Formula & Space group & System & Functional & Remark & Highest optical phonon frequency at Γ [cm-1] & experiment \\
\hline
tin antimonide & P4/mmm, #123 & - & WC & without LO-TO splitting & 119 & - \\
Pt$_{2}$Rh & P$\bar{3}$m1, #164 & - & GGA-PBE & without LO-TO splitting & 197 & - \\
Ta$_{2}$Zr & I4/mmm, #139 & uniaxially strained by -1.5% along [001] & GGA-PBEsol & without LO-TO splitting & 181 & - \\
InMo$_{3}$Te$_{3}$ & P6$_{3}$/m, #176 & uniaxially strained by +2% along [11$\bar{2}$0] & GGA-PBE & without LO-TO splitting & 268 & - \\
ordered InP$_{0.5}$As$_{0.25}$Sb$_{0.25}$ & R3m, #160 & - & MACE-MPA-0 (machine-learned potential) & without LO-TO splitting & 304 & - \\
zirconium(IV) carbide & Fm$\bar{3}$m, #225 & constrained to the TaC lattice & GGA-PBE & without LO-TO splitting & 566 & - \\
anhydrous lithium hydroxide & R3m, #160 & - & GGA-PBEsol & without LO-TO splitting & 3528 & LiOH (P4/nmm): highest zone-centre phonon 3678 cm⁻¹ (powder, infrared absorption) \\
ZnCd$_{2}$Se$_{3}$ & I$\bar{4}$m2, #119 & - & GGA-PBEsol & without LO-TO splitting & 205 & - \\
MgGaAlO$_{4}$ & R3m, #160 & at 6 gigapascals & GGA-PBEsol & without LO-TO splitting & 740 & - \\
ordered AlTe$_{0.5}$Se$_{0.5}$ & R3m, #160 & - & PET-OMAD-S+D3(BJ) (machine-learned potential) & without LO-TO splitting & 442 & - \\
bismuth oxyselenide & I4/mmm, #139 & uniaxially strained by -1.6% along [001] & GGA-PBEsol & without LO-TO splitting & 433 & - \\
ordered In$_{0.4}$Ga$_{0.2}$Al$_{0.4}$P & R3m, #160 & ε = +3.6% along [1$\bar{1}$00], all other strain components zero & GGA-PBEsol & without LO-TO splitting & 438 & - \\
LiInO & P4/mmm, #123 & -1.5% isotropic strain within the (001) plane & SevenNet-l3i5 (machine-learned potential) & without LO-TO splitting & 449 & - \\
α-zirconium & P6$_{3}$/mmc, #194 & +1.5% isotropic strain within the (10$\bar{1}$0) plane & GGA-PBE & without LO-TO splitting & 138 & - \\
CuPt-ordered GaP$_{0.5}$As$_{0.5}$ & R3m, #160 & - & PW91 & without LO-TO splitting & 345 & - \\
Ga$_{2}$NAs & P$\bar{4}$m2, #115 & shear strain of +3.38% between the [100] and [001] directions & PET-OMAD-S (machine-learned potential) & without LO-TO splitting & 468 & - \\
TiTaHf$_{2}$O$_{8}$ & Pm, #6 & - & MACE-MPA-0 (machine-learned potential) & without LO-TO splitting & 669 & - \\
PbYPS & P4/mmm, #123 & -4.5% (001) biaxial strain, out-of-plane dimension fixed & GGA-PBE & without LO-TO splitting & 273 & - \\
Cd2SeTe & P3m1 & +1.5% biaxial strain in the (0001) plane & bond-order (force field) & without LO-TO splitting & 211 & - \\
wurtzite Si$_{0.5}$Ge$_{0.5}$ & - & uniaxially strained by -0.75% along [1$\bar{1}$00] & GGA-PBEsol & without LO-TO splitting & 407 & Si0.5Ge0.5 (diamond-type random alloy, Fd-3m): highest zone-centre phonon 490 cm⁻¹ (film, 300 K, Raman scattering) \\
CsCl-type AlIr & - & uniaxially strained by -2% along [111] & LDA & without LO-TO splitting & 332 & - \\
ordered Cd$_{0.5}$Zn$_{0.5}$S & P3m1, #156 & uniaxially strained by -2.4% along [0001] & GGA-PBEsol & without LO-TO splitting & 333 & - \\
LiNa2CuSe2 & P-6m2 & +0.5% biaxial strain in the (0001) plane & GGA-PBEsol & without LO-TO splitting & 453 & - \\
In$_{2}$GeSiO$_{7}$ & Cm, #8 & - & SevenNet-l3i5 (machine-learned potential) & without LO-TO splitting & 1030 & - \\